bixbyite lanthanum oxide by r2SCAN+U → shear modulus 42.5 GPa, Young's modulus 114 GPa
famatinite (Cu3S4Sb) by HSE06 → formation energy -0.33 eV/atom [measured: formation enthalpy -248 kJ/mol (powder, 298 K, EMF)]
AgO in P21/c by r²SCAN → volume 13.5 Å³/atom [measured: volume 13.33 Å³/atom (diffraction)]
Sc3Ir2 in I4/mcm by r²SCAN → density 9.26 g/cm³, energy above competing phases 43 meV/atom, cohesive energy 6.17 eV/atom, states at Fermi level 0.60 per eV per atom
rhombohedral C2HfTa in R-3m, No. 166 by the RPA on formation and cohesion (on r2SCAN's orbitals) → cohesive energy by the RPA 8.10 eV per atom, formation energy by the RPA -0.94 eV per atom
orthorhombic BCrO4Pb in Pnma, No. 62 by r2SCAN+U → largest atomic moment 2.40 μB, magnetisation 0.00 T, lead of parallel spins over the best other order -1 meV per magnetic atom
β-platinum dioxide by r²SCAN → bulk modulus 237 GPa [measured: PtO2 (Pa-3): bulk modulus 314 GPa]
tetragonal MgSnN2 (magnesium tin nitride) in I-42d, No. 122 by r²SCAN → volume 13.9 Å³/atom
cubic BaMgO6SrTe in F-43m, No. 216 by r²SCAN → volume 12.9 Å³/atom
monoclinic BFeSi in C2/m, No. 12 by r2SCAN+DMFT at 600 K with a fixed double counting → magnetic ions' share of the states at the poorer edge of the gap by DMFT, taken as 0 if there is no gap or a wide band sets it 0.00 %
B2 LuZn by r²SCAN → density 9.57 g/cm³, energy above competing phases -64 meV/atom, cohesive energy 3.26 eV/atom, states at Fermi level 0.63 per eV per atom
KAl2(PO4)2F·4H2O in Pba2 by r2SCAN+rVV10 → density 2.53 g/cm³, energy above competing phases -7 meV/atom, cohesive energy 4.77 eV/atom [measured: density 2.44 g/cm³ (orthorhombic)]
tetragonal Ga4Sb2SeSn in I-42m, No. 121 by r2SCAN+rVV10 → theoretical band gap 0.35 eV
trigonal AgCdNaS2(10-11) in P3m1, No. 156 by r2SCAN+rVV10 (remark: may be polar) → surface energy 0.47 J/m2
Ca3Al2Ge2 in Immm, (001) surface by r²SCAN → surface energy 0.54 J/m2
triclinic SeTe in P1, No. 1 by diffusion Monte Carlo on cohesion (with LDA's fixed nodes) → cohesive energy by diffusion Monte Carlo 2.49 eV per atom
cubic K3MoF6 (potassium hexafluoromolybdate(III)) in Fm-3m, No. 225 by r2SCAN+U (remark: the magnetic order is undecided) → largest atomic moment 1.72 μB, magnetisation 0.19 T, lead of parallel spins over the best other order 0.0 meV per magnetic atom
monoclinic Al2Cu2STe3 in C2, No. 5 by r2SCAN+rVV10 → density 5.04 g/cm³, energy above competing phases 33 meV/atom, cohesive energy 3.80 eV/atom
rhombohedral ClLa4N2 in R-3m, No. 166 by r2SCAN+rVV10 → formation energy -1.54 eV/atom
rhombohedral C2CaO6Zn in R-3, No. 148 by r2SCAN+rVV10 → volume 10.6 Å³/atom
WC-type chromium monocarbide in P-6m2, No. 187 by the RPA on formation and cohesion (on r2SCAN's orbitals) → formation energy by the RPA -0.03 eV per atom, cohesive energy by the RPA 5.39 eV per atom
Ni2TiO4 in Fd-3m, (110) surface by r2SCAN+U → surface energy 1.69 J/m2
tetragonal AgAu2Cu in P4/mmm, No. 123 by r²SCAN → bulk modulus 139 GPa
tetragonal CuFe2Ni9 in P4/mmm, No. 123 by r²SCAN → bulk modulus 209 GPa